Simulation summary

Within r²SCAN, lithium gallium oxide (I-42d) is found to have a volume of 10.8 Å³ per atom. As measured, LiGaO2 (Pna21) has a volume of 10.75 Å³/atom (diffraction). CaMg2Ag2 (I4/mmm) (+1% biaxial strain in the (100) plane) was studied in HSE, where its volume equals 23.8 Å³ per atom. Within PBEsol+U, TaTiBa2O6 (P4/mmm) is found to have a density of states within about 0.2 eV of the Fermi level of 0.219 states/eV per atom. Within r²SCAN, Al2Sc2InYN6 (Cm) (under +3% shear between [001] and [010]) is found to have a static permittivity of 43.3. Within SCAN, inverse Heusler CoFe2Si (F-43m) ((001) biaxial strain, ε = +1.5%) is found to have a density of states within about 0.2 eV of the Fermi level of 0.350 states/eV per atom, a mean Fermi velocity of 4.473 10⁵ m/s, a spin polarisation near the Fermi level of 57.72 % and a largest spin moment on one atom of 2.787 μB. InNi6Ti (P4/mmm) was studied in PET-OMat-S (machine-learned potential), where its energy of formation equals -0.28 eV per atom. Within r²SCAN, Cd2Hg4STe5 (P3m1) (+1% uniaxial strain along [1-100]) is found to have an energy relative to the unstrained cell of 0.283 meV/atom and a uniaxial stress, positive in tension of 0.316 GPa. Within DFT-LDA, Rh2Hf2AsP (P-4m2) (remark: doubtful: it includes the strain energy of another functional's geometry) is found to have an energy of formation of -1.02 eV per atom. Within PBEsol+DMFT, Sn2TiS3Se3 (R3) is found to have a largest lasting moment of a d shell in the paramagnet of 0.001 μB and a largest instantaneous moment of a d shell of 1.426 μB. L10 PdMn (+1% uniaxial deformation along [001]) was studied in PET-OMat-S (machine-learned potential) (remark: doubtful: it relaxed to a cell whose proportions differ from the given one's by over 8%), where its highest zone-centre vibration of the computed cell equals 208.3 cm⁻¹, its energy relative to the unstrained cell equals 0.193 meV/atom and its uniaxial stress, positive in tension equals 0.227 GPa. Within r2SCAN+SOC, TiHf3CN3 (Pm-3m) (at the lattice parameters of Hf3ZrCN3) is found to have a calculated band gap of 0.00 eV. Al2Ga3P3Sb2 (Imm2) ((001) in-plane biaxial strain of -3%, no out-of-plane cell relaxation) was studied in r2SCAN+D3(BJ), where its energy relative to the unstrained cell equals 23.90 meV/atom and its mean in-plane stress, positive in tension equals -5.891 GPa. Within GGA-PBEsol, SrInS2Cl (C2/m) is found to have a mean electron mass of 0.31 electron masses. Pd3Ag3Sn2 (P-6m2) was studied in r2SCAN+rVV10, where its energy of formation equals -0.24 eV per atom. Within BLYP+D3, α-oxygen (at 6 gigapascals) is found to have a largest spin moment on one atom of 1.000 μB. Ga2AlAsSe3 (Cm) was studied in DFT-LDA, where its hole mass (harmonic mean over directions) equals 0.656 m_e. CoPt3 (Pm-3m) (+3% biaxial strain in the (001) plane) was studied in PET-OMat-S (machine-learned potential) (remark: without LO-TO splitting), where its top optical phonon equals 183 cm⁻¹. MgY2O4 (Cmcm) was studied in GGA-PBEsol, where its volume equals 13.0 Å³ per atom. Within HSE, FeSi-type RuSi (P213) (+1% uniaxial strain along [110]) is found to have a volume of 12.9 Å³ per atom. AlCd2AgTe4 (I-42m) (at 4.5 gigapascals) was studied in GGA-PBEsol, where its calculated smallest direct gap equals 1.159 eV. AlCuNi (Cmcm) was studied in GGA-PBEsol, where its bulk modulus equals 169 GPa. Ta4Cu2Ni (Cmmm) was studied in r²SCAN, where its density of states within about 0.4 eV of the Fermi level equals 0.854 states/eV per atom, its highest zone-centre vibration of the computed cell equals 308.8 cm⁻¹ and its energy of mixing from Ta4Cu3 and Ta4Ni3 in the P6/mmm structure equals 17.57 meV/atom. Within rVV10, LiS8 (P-1) (at 6 GPa) is found to have a density of states within about 0.2 eV of the Fermi level of 0.238 states/eV per atom. Within GGA-PBEsol, GaSn2CuO4 (C2/m) (remark: doubtful) is found to have a mean electronic relative permittivity of 9.043 and a long-wavelength refractive index (mean over directions) of 3.007.